Compound	Symmetry	System	Method	Remark	Result	expt.
AgY2Mg	I-4m2	-	r2SCAN	-	DOS near EF (about ±0.4 eV) 0.911 states/eV per atom; relative energy vs. P4mm ordering 13.30 meV/atom	-
AgPd2Mg	Fm-3m	-	PBEsol	-	wavenumber of the lowest-lying optical phonon at the Brillouin zone centre (negative if imaginary) 131.6 cm^-1	-
MoNiCl6	R-3	-	PBEsol	without LO-TO splitting	maximum zone-center phonon frequency (no LO-TO splitting) 350 cm^-1	-
ZnCoIrTa	F-43m	-	BLYP	-	DOS near EF (about ±0.2 eV) 0.500 states/eV per atom; average band velocity magnitude at EF 3.060 10⁵ m/s; spin polarization around the Fermi energy 29.75 %; largest local magnetic moment (spin contribution) 0.860 Bohr magnetons	-
COTe	R3m	at 2 GPa	HSE06+D3	-	calculated bandgap energy 3.26 eV	-
CdAg4Sc5	P4/mmm	-	HSEsol	-	calculated bandgap energy 0.00 eV	-
ZnCa2NSb	P21/m	(100) in-plane biaxial strain of -1%	HSE06	-	cell length a 6.986 Å; unit-cell parameter b 3.985 Å; lattice parameter c 8.207 Å; mass density 4.291 g cm⁻³; average nearest-neighbor distance 2.248 Å; shortest Sb nearest-neighbour distance 2.568 Å	-
Fe2In3	P-3m1	-	LDA	-	compression modulus 103 GPa	-
NiRhMnHf	F-43m	-	OFR2	-	magnetic moment 1.12 μ_B/atom	-
C6F4I2	P21/c	at 2 GPa	PET-OMat-S+D3(BJ) (machine-learned potential)	-	volume 15.7 Å3/atom	C6F4I2 (P21/c) at ambient pressure: volume = 17.39 Å³/atom (180 K, diffraction)
PtCo6Rh	P-6m2	-	MACE-MPA-0 (machine-learned potential)	-	volume 12.0 Å3/atom	-
Al5ZnIr6	Cmmm	-	LDA	-	DOS near EF (about ±0.4 eV) 0.141 states/eV per atom	-
Sc2S3	Fddd	-1.2% biaxial strain in the (001) plane	DD-PBE0	-	calculated bandgap energy 1.82 eV	unstrained Sc2S3 (Fddd): band gap = 2.53 eV (powder, diffuse reflection spectroscopy)
W2ReS6	Cm	-	rev-vdW-DF2	-	volume 17.7 Å3/atom	-
CuGe2O5	P-1	-	r2SCAN	-	volume 10.3 Å3/atom	-
Ti	Im-3m	-	PBEsol	doubtful: the cell is unstable against strain in DFT	elastic stiffness coefficient c11 100.8 GPa; elastic stiffness coefficient c12 119.5 GPa; elastic stiffness coefficient c44 39.19 GPa	-